Simulation summary

We ran DFT (r2SCAN) on the (011̄8) face of Ti₃MoC₄ (titanium molybdenum carbide) in R3̄m, #166 and found that its work function Φ is 4.01 eV. We ran DFT (r2SCAN) on the (120) face of MoMnAs₂ (molybdenum manganese arsenide) in Pmn2₁, #31 and found that its work function Φ is 4.63 eV. We ran DFT (r2SCAN) on the (131) face of MnFeB₃ (manganese iron boride) in Cmcm, #63 and found that its work function Φ is 4.88 eV. When an intermetallic NiRh₆Ga₅(001) slab in Immm, #71 is calculated with DFT (r2SCAN), the work function Φ is 4.87 eV. We ran DFT (r2SCAN) on an intermetallic Li₂PtIn₈(001) slab in P4/mmm, #123 and found that its work function Φ is 4.10 eV. When a CaCu5-type Ni₅Th(112̄1) slab is calculated with DFT (r2SCAN), the work function Φ is 4.01 eV. We ran DFT (r2SCAN) on the (100) face of ThRuSi₂ (thorium ruthenium silicide) in P2₁/m, #11 and found that its work function Φ is 3.06 eV. We ran DFT (r2SCAN) on an intermetallic Ti₄ZnGa₅(211) slab in P4/m, #83 and found that its work function Φ is 4.39 eV. When an intermetallic MnPt₂Al₄(011̄8) slab in R3̄m, #166 is calculated with DFT (r2SCAN), the work function Φ is 4.71 eV. We ran DFT (r2SCAN) on an intermetallic Ho₄NiRh₃(112) slab in Pmmm, #47 (NM calculation) and found that its work function Φ is 3.57 eV. We ran DFT (r2SCAN) on the (001) face of MnCoSi₂ (manganese cobalt silicide) in P2₁, #4 and found that its work function Φ is 4.65 eV. When the (101̄2) face of LaRh₃PtB (lanthanum rhodium platinum boride) in P6/mmm, #191 is calculated with DFT (r2SCAN), the work function Φ is 4.12 eV. We ran DFT (r2SCAN) on the (001) face of WSi (tungsten silicide) in P4/nmm, #129 and found that its work function Φ is 4.21 eV. When an intermetallic Fe₂TcGa(111) slab in I4/mmm, #139 is calculated with DFT (r2SCAN), the work function Φ is 4.37 eV. When the (201) face of HfCu₄Si₂ (hafnium copper silicide) in P4₂/mnm, #136 is calculated with DFT (r2SCAN), the work function Φ is 4.60 eV. When the (10-11) surface of Ni2Rh7 in P-31m is calculated with DFT (r2SCAN), the work function Φ is 4.73 eV. We ran DFT (r2SCAN) on the (100) surface of Ta5NiRu6 in Immm (no spin) and found that its work function Φ is 4.67 eV. When an intermetallic NiCd₃(102) slab in P4₂/mnm, #136 (NM calculation) is calculated with DFT (r2SCAN), the work function Φ is 3.93 eV. We ran DFT (r2SCAN) on an intermetallic Ti₂ZnAl(102) slab in P4/mmm, #123 and found that its work function Φ is 4.33 eV. As measured, Nb3B2 (P4/mbm) has a work function of 3.35 eV (extrapolated to 0 K from linear high-temperature dependence). When the (211) face of Nb₃B₂ (niobium boride) in P4/mbm, #127 is calculated with DFT (r2SCAN), the work function Φ is 3.88 eV. We ran DFT (r2SCAN) on the (010) face of Ba₃RuO₆ (barium ruthenium oxide) in P2₁/c, #14 and found that its work function Φ is 4.74 eV. We ran DFT (r2SCAN) on the (10-10) surface of Rh7Pt2 in P-31m and found that its work function Φ is 4.82 eV. When an intermetallic Sc₂Pt(210) slab in Pnma, #62 is calculated with DFT (r2SCAN), the work function Φ is 3.73 eV. When the (001) face of Y₄Ni₃C₅ (yttrium nickel carbide) in C2/m, #12 (NM calculation) is calculated with DFT (r2SCAN), the work function Φ is 2.39 eV. When the (110) face of GdNi₂B₂ (gadolinium nickel boride) in C2/c, #15 is calculated with DFT (r2SCAN), the work function Φ is 2.61 eV. We ran DFT (r2SCAN) on a dicobalt carbide(110) slab in Pnnm, #58 and found that its work function Φ is 4.08 eV. When an intermetallic YCu₄Al(201) slab in Cmmm, #65 is calculated with DFT (r2SCAN), the work function Φ is 4.01 eV. When the (100) surface of Sm2FeGe4 in Amm2 is calculated with DFT (PBEsol), the work function Φ is 3.67 eV. We ran DFT (r2SCAN) on a full-Heusler AlFeCo₂(210) slab and found that its work function Φ is 4.31 eV. We ran r²SCAN+rVV10 on the (110) face of GdCrB₄ (gadolinium chromium boride) in Pbam, #55 and found that its work function Φ is 3.53 eV. When an intermetallic Sr₂Bi(100) slab in I4/mmm, #139 is calculated with r²SCAN+rVV10, the work function Φ is 2.78 eV. As measured, IrSi (Pnma) has a work function of 5.08 eV (photoemission in UHV). We ran DFT (r2SCAN) on a MnP-type iridium monosilicide(010) slab in Pnma, #62 and found that its work function Φ is 4.93 eV.